{"formula": "C2 Fe1 Sc1", "sg": "Amm2", "case": "ε_biax = -0.8% in the (001) plane", "xc": "DFT (r2SCAN)", "remark": "doubtful", "volume [Å^3/atom]": 10.5}
{"formula": "Pb5 S7 Sn2", "sg": "Immm", "xc": "PET-MAD-S 1.6 (machine-learned potential)", "volume [Å^3/atom]": 26.2}
{"formula": "Ba1 In2 O4", "sg": "P2₁/m", "case": "ε_biax = -0.8% in the (100) plane", "xc": "DFT-PBEsol", "volume [Å^3/atom]": 15.4, "measured": "unstrained Ba1 In2 O4 (P21/c): volume 14.68 Å³/atom (diffraction)"}
{"formula": "Ir5 P5 Ta4", "sg": "I-4", "case": "at 2 GPa", "xc": "DFT (r2SCAN)", "volume [Å^3/atom]": 17.7}
{"formula": "Cu1 Mn1 Si4 V10", "sg": "I-42m", "case": "at 10 GPa", "xc": "DFT-PBEsol", "volume [Å^3/atom]": 11.8}
{"formula": "Au6 Bi3 Sb1 Sn2", "sg": "Amm2", "case": "+0.8% axial strain in the [001] direction", "xc": "DFT (r2SCAN)", "volume [Å^3/atom]": 24.5}
{"formula": "Ag1 Bi2 Hg1 Sr2", "sg": "P3m1", "xc": "MACE-MPA-0 (machine-learned potential)", "volume [Å^3/atom]": 32.2}
{"formula": "Mn3 Nb2 Ti1", "sg": "P4/mmm", "case": "+1.2% axial strain in the [001] direction", "xc": "PET-OMat-S (machine-learned potential)", "volume [Å^3/atom]": 14.2}
{"formula": "Be1 Pb1 S2", "sg": "R-3m", "case": "at 1.5 GPa", "xc": "PET-OMat-S (machine-learned potential)", "volume [Å^3/atom]": 18.4}
{"formula": "La1 Rb1 S2", "sg": "R-3m", "xc": "DFT (r2SCAN)", "volume [Å^3/atom]": 30.8, "measured": "volume 30.54 Å³/atom (293 K, diffraction)"}
{"formula": "As1 K4 Mg1 P1", "sg": "R3m", "xc": "DFT (r2SCAN)", "volume [Å^3/atom]": 37.7}
{"formula": "Ba2 F6 Fe1", "sg": "I4/mmm", "case": "FM state", "xc": "DFT-PBEsol", "volume [Å^3/atom]": 15.1}
{"formula": "Fe1 Hf2 Re3", "sg": "R-3m", "xc": "SevenNet-l3i5 (machine-learned potential)", "volume [Å^3/atom]": 16.5}
{"formula": "Ba2 Mo1 O6 Ta1", "sg": "Fm-3m", "case": "at 10 GPa", "xc": "PET-OMat-S (machine-learned potential)", "volume [Å^3/atom]": 13.6}
{"formula": "TiPt3Cu2", "sg": "Cmmm", "xc": "HISS+SOC", "volume [Å^3/atom]": 13.8}
{"formula": "Ti2NbSn", "sg": "Cmcm", "xc": "DFT (r2SCAN)", "volume [Å^3/atom]": 18.0}
{"formula": "oxygen (O)", "sg": "P4₂/mnm", "case": "at 6 GPa", "xc": "r²SCAN+D3(BJ)", "volume [Å^3/atom]": 12.1}
{"formula": "C2 Cr1 Mo3 N2", "sg": "P-6m2", "xc": "optB86b-vdW", "volume [Å^3/atom]": 9.7}
{"formula": "In2 Ru1", "sg": "P4/mmm", "xc": "vdW-DF-cx", "volume [Å^3/atom]": 20.9}
{"formula": "Ti2Ir3Ru3", "sg": "P-3m1", "xc": "HSE12s+SOC", "volume [Å^3/atom]": 13.9}
{"formula": "carbon dioxide phase I", "case": "at 8 GPa", "xc": "DFT (LDA)", "volume [Å^3/atom]": 9.8, "measured": "CO2 (Pa-3) at ambient pressure: volume 14.82 Å³/atom (150 K, diffraction)"}
{"formula": "Ge2MnTe4", "sg": "R-3m", "case": "+0.5% biaxial strain in the (0001) plane", "xc": "r²SCAN+rVV10", "volume [Å^3/atom]": 27.4}
{"formula": "Pb4 Se3 Sn2 Te3", "sg": "C2/m", "xc": "PET-OMat-S (machine-learned potential)", "volume [Å^3/atom]": 31.9}
{"formula": "Al1 C1 Sc2 Y1", "sg": "P4/mmm", "xc": "DFT-PBEsol", "volume [Å^3/atom]": 19.4}